DFT results

According to MS-B86bl, cubic Al2Y6N [Fm-3m, #225] has a volume per atom of 24.9 Å^3/atom.

At the r2SCAN+rVV10 level, orthorhombic PbPtSeTe [Pmn21, #31] (remark: without LO-TO splitting) shows a highest phonon wavenumber at q = 0 (without LO–TO splitting) of 224 cm⁻¹.

At the r2SCAN+D3(BJ) level, trigonal Sn3S2Se4 [P3m1, #156] (under uniaxial strain of -1% in the [0001] direction) shows a calculated minimum direct energy gap of 1.301 eV.

According to SevenNet-0 (machine-learned potential), rhombohedral In4Au2Ni [R-3m, #166] has a volume per atom of 22.0 Å^3/atom.

At the DD-RSH-CAM level, tetragonal Na2Li2STe [P4mm, #99] shows a calculated minimum direct energy gap of 2.787 eV.

At the r²SCAN level, TiZnRhGa [I-4m2] shows a volume per atom of 14.2 Å^3/atom.

According to LDA, tetragonal Cu2CdSiSe4 [I-42m, #121] has a ΘD (elastic) of 266.6 K.

At the r²SCAN level, monoclinic BiScSe3 [P21/m, #11] shows a softest optical mode frequency at q = 0 (negative if unstable) of 35.88 cm⁻¹.

At the GGA-PBEsol level, rhombohedral SnSc2SrO6 [R3, #146] (under 4 GPa) shows a softest optical mode frequency at q = 0 (negative if unstable) of 120.9 cm⁻¹, an ε∞ (isotropic average) of 4.500, a polarization-averaged long-wavelength refractive index of 2.121 and a refractive index difference ne − no of -0.076.

At the GGA-PBEsol level, cubic AgBa2Sb [Fm-3m, #225] shows a volume per atom of 34.2 Å^3/atom.

According to HSE, monoclinic Zn4Pt4AgCuLa2 [P2/m, #10] has a formation energy from the elements of -0.74 eV atom⁻¹.

At the LDA level, monoclinic PbSnGe4S2Te4 [Cm, #8] shows a conduction-band effective mass of 0.21 m_0.

At the AM05 level, tetragonal Ba2SbBr [P4/mmm, #123] (remark: without LO-TO splitting) shows a highest phonon wavenumber at q = 0 (without LO–TO splitting) of 111 cm⁻¹.

At the HSE level, CdHgS2 [R3m] shows a calculated VBM–CBM gap of 1.10 eV.

At the GGA-PBEsol level, tetragonal Rb2PoI6 [I4/m, #87] shows a conduction-band effective mass of 0.49 m_0.

According to SevenNet-l3i5 (machine-learned potential), rhombohedral Ga4BP4Sb [R3m, #160] (under 3 GPa) has a volume per atom of 19.4 Å^3/atom.

According to SevenNet-0 (machine-learned potential), cubic GaCu2Zr [Fm-3m, #225] has an elastic stiffness constant C11 of 118.8 GPa, an elastic stiffness constant C12 of 135.5 GPa and an elastic stiffness constant C44 of 0.46 GPa.

According to r²SCAN, MgCdZn3Te5 [R3m] has a hole effective mass mh* harmonically averaged over directions of 0.335 m_0.

At the LDA level, orthorhombic CoSbS [Pmn21, #31] (using the CoAsS cell parameters) shows a DOS within ~0.2 eV of EF of 0.133 states/eV per atom.

At the QSGW level, 4H-SiC [P63mc] shows a calculated VBM–CBM gap of 3.48 eV. When it is measured, the band gap is 3.26 eV (4H polytype).

At the PET-OMat-S (machine-learned potential) level, PbZn3Se2Te2 [Cm] shows a volume per atom of 25.9 Å^3/atom.

According to GGA-PBEsol, hexagonal Pd3Ta [P63/mmc, #194] has a DOS within ~0.2 eV of EF of 0.485 states/eV per atom.

At the LDA level, SnPbGe4 [Imm2] shows a DOS within ~0.2 eV of EF of 0.155 states/eV per atom.

According to PET-MAD-S 1.6 (machine-learned potential), GaN (under uniaxial strain of -1.2% in the [1-100] direction) has a strain energy of 1.542 meV per atom and a uniaxial stress σ (positive in tension) of -3.566 GPa.